1. Ba2TiPbO6 (space group No. 225): DFT (PBEsol) unit-cell parameter a 8.257 Å, density ρ 7.384 g/cm3, mean nearest-neighbour distance 2.175 Å
2. EuPt2Bi2 (space group No. 129): PBE+U unit-cell parameter a 4.992 Å, unit cell dimension c 10.56 Å
3. AgCu3V2F12 (space group Cmmm): PBE+U unit-cell parameter a 6.764 Å, b-axis lattice constant 7.454 Å, unit cell dimension c 9.668 Å
4. Ba3ZrTi2O9 (space group Pmm2), at 6 GPa: r2SCAN meta-GGA unit-cell parameter a 4.036 Å, b-axis lattice constant 11.99 Å, unit cell dimension c 4.081 Å, density ρ 6.245 g/cm3, mean nearest-neighbour distance 2.114 Å, minimum distance from Ba to its nearest neighbors 2.780 Å
5. RbCa4AsO3 (space group P-6m2): DFT (PBE) unit-cell parameter a 7.429 Å, unit cell dimension c 4.716 Å, density ρ 2.716 g/cm3, mean nearest-neighbour distance 2.399 Å, minimum distance from O to its nearest neighbors 2.191 Å, longest O–X distance (X = first-shell neighbor) 2.241 Å
6. VSe (space group No. 63), P = 4 GPa: DFT (PBEsol) unit-cell parameter a 3.725 Å, b-axis lattice constant 5.792 Å, unit cell dimension c 5.946 Å, density ρ 6.727 g/cm3, mean nearest-neighbour distance 2.520 Å, minimum distance from V to its nearest neighbors 2.520 Å
7. Cu4In3AlO8 (space group C2/m): DFT (PBEsol) unit-cell parameter a 11.61 Å, b-axis lattice constant 3.181 Å, unit cell dimension c 11.18 Å, density ρ 6.135 g/cm3, mean nearest-neighbour distance 1.898 Å, conventional unit cell angle β 98.61 deg
8. 1T-SnSe2: PBE+D3(BJ) unit-cell parameter a 3.841 Å, unit cell dimension c 6.005 Å, density ρ 5.987 g/cm3, mean nearest-neighbour distance 2.731 Å [expt.: a = 3.81, c = 6.133 Å (hexagonal layered, powder X-ray diffraction), density = 6.01 g/cm³ (trigonal)]
9. NbP (space group I41md): DFT (PBE) unit-cell parameter a 3.343 Å, unit cell dimension c 11.44 Å, density ρ 6.439 g/cm3, mean nearest-neighbour distance 2.541 Å, minimum nearest-neighbour distance for Nb 2.541 Å [expt.: a = 3.33, c = 11.38 Å (NbAs type), density = 6.5 g/cm³ (tetragonal, 298 K)]
10. RbMnTe2 (space group No. 119), biaxial ε∥ = -1.5%, (001) plane: DFT (PBEsol) unit-cell parameter a 4.255 Å, unit cell dimension c 14.57 Å, density ρ 4.981 g/cm3, mean nearest-neighbour distance 2.870 Å, minimum distance from Te to its nearest neighbors 2.592 Å, longest Te–X distance (X = first-shell neighbor) 2.592 Å [expt.: unstrained RbMnTe2 (I-4m2): a = 4.539, c = 15.055 Å (single crystal, single-crystal X-ray diffraction)]
11. Y6ScGaN8 (space group C2/m), -1% uniaxial strain along [001]: DFT (PBE) unit-cell parameter a 22.12 Å, b-axis lattice constant 3.393 Å, unit cell dimension c 5.871 Å, density ρ 5.760 g/cm3, mean nearest-neighbour distance 2.363 Å, minimum distance from Y to its nearest neighbors 2.370 Å
12. PtPdNi2Ge4 (space group Pm): DFT (PBEsol) unit-cell parameter a 5.541 Å, b-axis lattice constant 3.523 Å, unit cell dimension c 5.964 Å, density ρ 10.12 g/cm3, mean nearest-neighbour distance 2.394 Å, conventional unit cell angle β 90.06 deg
13. ZrPt3Si3Ge (space group No. 6), P = 12 GPa: DFT (PBEsol) unit-cell parameter a 5.511 Å, b-axis lattice constant 3.793 Å, unit cell dimension c 5.747 Å, density ρ 11.76 g/cm3, mean nearest-neighbour distance 2.454 Å, minimum distance from Ge to its nearest neighbors 2.435 Å
14. Ir2Ni2GeSi3 (space group No. 6): DFT (PBEsol) unit-cell parameter a 5.226 Å, b-axis lattice constant 3.461 Å, unit cell dimension c 5.980 Å, density ρ 10.11 g/cm3, mean nearest-neighbour distance 2.349 Å, conventional unit cell angle β 90.02 deg
15. ordered Zr0.25Ti0.75Si (space group No. 6): DFT (PBEsol) unit-cell parameter a 5.056 Å, b-axis lattice constant 3.661 Å, unit cell dimension c 6.596 Å, density ρ 4.722 g/cm3, mean nearest-neighbour distance 2.498 Å, conventional unit cell angle β 90.67 deg
16. ordered Ta0.5Nb0.5P (space group No. 44): DFT (PBE) unit-cell parameter a 3.333 Å, b-axis lattice constant 3.348 Å, unit cell dimension c 11.44 Å, density ρ 8.741 g/cm3, mean nearest-neighbour distance 2.538 Å, minimum distance from Nb to its nearest neighbors 2.536 Å
17. SnNbMoSe6 (space group No. 156), P = 8 GPa: rev-vdW-DF2 unit-cell parameter a 3.466 Å, unit cell dimension c 17.18 Å, density ρ 7.257 g/cm3, mean nearest-neighbour distance 2.592 Å, minimum distance from Sn to its nearest neighbors 2.630 Å, longest Sn–X distance (X = first-shell neighbor) 2.637 Å
18. InAlSe3 (space group No. 167): DFT (PBE) unit-cell parameter a 6.797 Å, unit cell dimension c 17.68 Å, density ρ 5.334 g/cm3, mean nearest-neighbour distance 2.585 Å, minimum distance from Al to its nearest neighbors 2.583 Å, longest Al–X distance (X = first-shell neighbor) 2.583 Å
19. YSc2In2N5 (space group No. 160), biaxial ε∥ = -3%, (0001) plane: DFT (PBE) unit-cell parameter a 3.229 Å, unit cell dimension c 40.54 Å, density ρ 6.513 g/cm3, mean nearest-neighbour distance 2.279 Å, minimum distance from Sc to its nearest neighbors 2.239 Å, longest Sc–X distance (X = first-shell neighbor) 2.283 Å
20. Ga3AlN4 (space group P-43m), +1% uniaxial strain along [111]: DFT (PBEsol) unit-cell parameter a 4.476 Å, density ρ 5.410 g/cm3, mean nearest-neighbour distance 1.918 Å, minimum distance from Ga to its nearest neighbors 1.949 Å, longest Ga–X distance (X = first-shell neighbor) 1.958 Å, average transverse strain -0.169 %
21. Mn2Cu3In (space group Cmc21): DFT (PBE) unit-cell parameter a 4.939 Å, b-axis lattice constant 8.977 Å, unit cell dimension c 7.953 Å
22. Hf2TiVO8 (space group Cm), +2% biaxial strain in the (100) plane: r2SCAN meta-GGA unit-cell parameter a 12.39 Å, b-axis lattice constant 3.944 Å, unit cell dimension c 6.857 Å, density ρ 6.059 g/cm3, mean nearest-neighbour distance 1.898 Å, minimum distance from V to its nearest neighbors 1.743 Å
23. Ca2AlVO6 (space group Fm-3m), at 6 GPa: r2SCAN meta-GGA unit-cell parameter a 7.384 Å, density ρ 4.191 g/cm3, mean nearest-neighbour distance 1.998 Å, ⟨dNN⟩ (V site, 6-fold coordination) 1.844 Å
24. KLaTi2O6 (space group Amm2), +2% uniaxial strain along [001]: DFT (PBE) unit-cell parameter a 7.807 Å, b-axis lattice constant 5.596 Å, unit cell dimension c 5.717 Å, density ρ 4.916 g/cm3, mean nearest-neighbour distance 2.054 Å, minimum distance from Ti to its nearest neighbors 1.877 Å